DFT results

When InN5Sc2Y2 (I4/mmm, tetragonal) is calculated with PBE, the heat of formation is -1.4 eV/atom.
When CoCuNb (Imma, orthorhombic) is calculated with LDA (remark: doubtful: it includes the strain energy of another functional's geometry), the heat of formation is 0.0 eV/atom.
We ran r²SCAN+D3(BJ) on a sheet of Hf2ZrTiN4Br4 (Fmm2) (1 layer) and found that its heat of formation is -1.9 eV/atom.
We ran PBE on BiK4O12Sb2Ta (I4/mmm, tetragonal) and found that its heat of formation is -1.7 eV/atom.
When Ru2Si (Pnma, orthorhombic) is calculated with MACE-MPA-0 (machine-learned potential), the heat of formation is -0.4 eV/atom.
When Cd2SeTe3Zn2 (R3m, rhombohedral) is calculated with PBE+D3(BJ) (remark: doubtful: it includes the strain energy of another functional's geometry), the heat of formation is -0.3 eV/atom.
We ran r²SCAN+rVV10 on LiAlO2 (lithium aluminium oxide) (Pna2_1, orthorhombic) (remark: doubtful: it includes the strain energy of another functional's geometry) and found that its heat of formation is -3.0 eV/atom. As measured, LiAlO2 (P41212) has a formation enthalpy of -1190 kJ/mol (298 K, Kubaschewski's thermochemical tables).
We ran PBE on RuCuAl4 (R-3m) (remark: doubtful: it includes the strain energy of another functional's geometry) and found that its heat of formation is -0.3 eV/atom.
We ran PBE+D3(BJ) on a sheet of LiOH (P4/nmm) (1 layer) and found that its heat of formation is -1.6 eV/atom.
When a free-standing 2D crystal of Mo3S3Se5Ta is calculated with PBEsol, the heat of formation is -0.8 eV/atom.
When WMoS3O (Amm2) is calculated with r2SCAN, the heat of formation is -0.8 eV/atom.
We ran PET-MAD-S 1.6 (machine-learned potential) on Ge4Si7Sn3 (Cm, monoclinic) and found that its heat of formation is 0.1 eV/atom.
We ran r2SCAN on CoAuSi2 (Pmn21) and found that its heat of formation is 0.0 eV/atom.
We ran LDA on Ge4SOSeTe (Pm) (remark: doubtful: it includes the strain energy of another functional's geometry) and found that its heat of formation is -0.4 eV/atom.
When RuO2 (ruthenia) (I4_1/amd, tetragonal) is calculated with PBEsol, the heat of formation is -0.9 eV/atom. As measured, RuO2 (P42/mnm) has a formation enthalpy of -305.1 kJ/mol (298 K, Kubaschewski thermochemical tables).
When MoSeTe3W (Pm, monoclinic) is calculated with LDA (remark: doubtful: it includes the strain energy of another functional's geometry), the heat of formation is -0.2 eV/atom.
When TaMo2WCN3 (P3m1) is calculated with PET-OMat-S (machine-learned potential), the heat of formation is -0.5 eV/atom.
When GaAl2B5N8 (Pm) is calculated with PBEsol, the heat of formation is -0.9 eV/atom.
When Ba2Si3Ge (Imm2) is calculated with PBEsol, the heat of formation is -0.4 eV/atom.
When LiP5 (Pna2_1, orthorhombic) is calculated with MACE-MPA-0 (machine-learned potential), the heat of formation is -0.2 eV/atom.
When STe2Zr3 (R32, rhombohedral) is calculated with RPBE, the heat of formation is -1.0 eV/atom.
We ran r²SCAN+rVV10 on BiSbTe3 (R3m, rhombohedral) (remark: doubtful: it includes the strain energy of another functional's geometry) and found that its heat of formation is -0.2 eV/atom.
When Cd2HfSiO6 (Cm) is calculated with revPBE, the heat of formation is -1.9 eV/atom.
When HfO5W (Pmc2_1, orthorhombic) is calculated with r2SCAN, the heat of formation is -2.7 eV/atom.